First-principles data

At the HSE06 level, Cr6SnGe (P-6m2) (1 + 1 superlattice) shows a volume per atom of 13.1 Å³ per atom.
At the PBEsol level, AgAuIn4 (P4/mbm) (2 + 2 superlattice) shows a volume per atom of 21.7 Å³ per atom.
At the SCAN level, Zr2Pd4ZnGa (P-3m1) (1 + 1 superlattice) (remark: doubtful: it includes the strain energy of another functional's geometry) shows a formation enthalpy of -0.80 eV atom⁻¹.
According to LDA, KNbO3 (Amm2) (remark: doubtful: it includes the strain energy of another functional's geometry) has a formation enthalpy of -2.93 eV atom⁻¹. When KNbO3 (Amm2) is measured, the formation enthalpy is -1336 kJ/mol, or -2.769 eV/atom (orthorhombic perovskite, powder, 298 K, oxide melt solution calorimetry with thermochemical cycle).
At the r2SCAN level, RhLiZnGa (Pm) (1 + 1 superlattice) shows a volumetric mass density of 7.427 g/cm^3, a mean nearest-neighbor separation of 2.477 Å, a cell parameter a of 4.937 Å, a length of lattice vector b of 4.201 Å, a c of 5.320 Å and a β (conventional cell) of 96.94 °.
According to HSE06, ordered CaMgTa0.5Nb0.5N3 (C2) (1 + 1 superlattice) has a volumetric mass density of 4.839 g/cm^3, a mean nearest-neighbor separation of 2.057 Å, a cell parameter a of 9.960 Å, a length of lattice vector b of 6.470 Å, a c of 5.823 Å and a β (conventional cell) of 117.1 °.
At the r2SCAN level, ordered InAl0.5Ga0.5NAs (Pm) (1 + 1 superlattice) shows a volumetric mass density of 5.541 g/cm^3, a mean nearest-neighbor separation of 2.116 Å, a cell parameter a of 6.147 Å, a length of lattice vector b of 3.766 Å, a c of 6.526 Å and a β (conventional cell) of 90.02 °.
At the PET-OMat-S (machine-learned potential) level, Co4PtNi (P6/mmm) shows a compression modulus of 192 GPa.
At the HSE06 level, NbAl (P4/mmm) shows a volume per atom of 16.6 Å³ per atom.
According to r2SCAN, RbCuC2 (P42/mmc) has an electron effective mass of 0.43 m_0.
At the PBEsol+SOC level, LaCmCl6 (P-6) shows a magnetic moment of 0.83 μB/atom.
At the LDA level, ScGaGeTe (P2/m) (1 + 1 superlattice) shows a DOS within ~0.4 eV of EF of 0.455 states/eV per atom.
According to r2SCAN, SrCaPb (Pnma) has a volume per atom of 35.8 Å³ per atom. In experiments on it, the volume is 35.84 Å³/atom (diffraction).
According to PBEsol, ordered MgSn0.5Ge0.5O3 (C2/m) (1 + 1 superlattice) has a formation enthalpy of -2.10 eV atom⁻¹.
According to AM05, HfFeZn2Ag2 (P-4m2) (2 + 2 superlattice) (remark: doubtful: it includes the strain energy of another functional's geometry) has a formation enthalpy of 0.12 eV atom⁻¹.
According to r2SCAN, TiCo2CuAlGa (Pmc21) (2 + 2 superlattice) has a DOS within ~0.4 eV of EF of 0.550 states/eV per atom.
At the LDA level, Nb2S3 (P21/m) (remark: doubtful: the cell's symmetry or starting geometry may have kept it from a lower structure) shows a DOS within ~0.4 eV of EF of 0.496 states/eV per atom.
According to PBEsol, ordered CuSi0.5Ge0.5AsTe (R3m) (1 + 1 superlattice) has a DOS within ~0.4 eV of EF of 0.301 states/eV per atom.
According to PBEsol, ordered Zn0.5Cd0.5Se0.25Te0.75 (R3m) (2 + 2 superlattice) has a transverse wave speed cT in a polycrystalline solid of 1.770 km/s and a Debye characteristic temperature from elastic data of 191.3 K.
According to PET-OMat-S (machine-learned potential), ordered LaPd2SbAs0.5P0.5 (P21/m) (2 + 2 superlattice) has a modulus of rigidity (Hill average) of 26.86 GPa, a Hill-averaged Young's modulus of 73.99 GPa, a Voigt-Reuss-Hill Poisson ratio ν_VRH of 0.377, a polycrystalline P-wave velocity of 4.061 km/s, a transverse wave speed cT in a polycrystalline solid of 1.804 km/s and a Debye characteristic temperature from elastic data of 219.0 K.
At the rigid-ion Morse (force field) level, ZrGeO4 (I41/amd) shows an elastic stiffness constant C44 of 46.73 GPa, a Voigt-Reuss-Hill Poisson ratio ν_VRH of 0.358, a polycrystalline P-wave velocity of 7.878 km/s, a transverse wave speed cT in a polycrystalline solid of 3.706 km/s and a Debye characteristic temperature from elastic data of 545.3 K.
According to TM, Ti4IrCu (P4/mmm) has a DOS within ~0.4 eV of EF of 0.689 states/eV per atom.
According to r2SCAN+D3(BJ), a nanosheet of Po3Bi2 (two layers, parallel, Po over Po) has a theoretical lowest direct bandgap of 0.677 eV.
At the r2SCAN level, Cr3Mo3Ge2 (R-3) (2 + 2 superlattice) shows a formation enthalpy of 0.01 eV atom⁻¹.